Calculated properties

## rhombohedral C₃H₁₂AlN [R3m, #160], external pressure of 1 GPa
r2SCAN+D3(BJ) results
remark: doubtful: two programs disagree under rVV10
mean electron effective mass: 1.63 m_e

## trigonal Nb₂TaSiC₄ [P3m1, #156], P3m1 ordering, 30% unlike pairs
BEEF-vdW results
remark: doubtful: it includes the strain energy of another functional's geometry
energy relative to the P3m1 order with 40% unlike pairs: -4.687 meV/atom

## tetragonal MnLaGe [P4/nmm, #129], +2% [001] uniaxial strain, lateral dimensions fixed
r2SCAN+SOC results
density of states within about 0.2 eV of the Fermi level: 0.921 states/eV per atom
largest spin moment on one atom: 3.489 μB
largest orbital moment on one atom, in size: 0.003 μB
experiment: unstrained MnLaGe (P4/nmm): ordered moment = 2.41 μB (for Mn, 280 K, neutron powder diffraction)

## orthorhombic PtCoFe₂La₂B₄ [C222, #21], uniaxial strain ∥ [001]: -1.5%
DFT (PBEsol) results
volume: 14 Å³/atom

## orthorhombic In₃Sr₇O₂ [Cmmm, #65], uniaxial strain ∥ [100]: +1%
MACE-MPA-0 (machine-learned potential) results
volume: 29 Å³/atom

## Ru2Co3PtAl6 [P4/mmm]
PET-OMat-S (machine-learned potential) results
bulk modulus: 178 GPa

## monoclinic barium orthogermanate [P2₁/c, #14]
DFT (r2SCAN) results
formation energy: -2.8 eV/atom

## Mo3AlC2 [P63/mmc]
DFT (PBEsol) results
lowest optical phonon at the zone centre (negative if imaginary): 51.67 cm⁻¹

## Al4N2PAs [R3m], +1.2% biaxial strain in the (11-20) plane
DFT (PBEsol) results
density of states within about 0.2 eV of the Fermi level: 0.144 states/eV per atom
energy relative to the unstrained cell: 2.879 meV/atom
mean in-plane stress, positive in tension: 2.508 GPa

## C3H5AuClN [P21/m], at 8 GPa
rVV10 results
remark: doubtful: the cell isn't fully relaxed
hole mass (harmonic mean over directions): 1.829 m_e

## monoclinic InAlMgS₂Te₂ [C2, #5]
DFT (r2SCAN) results
mean electron effective mass: 0.28 m_e

## rhombohedral Nb₃Ru₄C₆ [R3̄m, #166]
DFT (r2SCAN) results
volume: 11 Å³/atom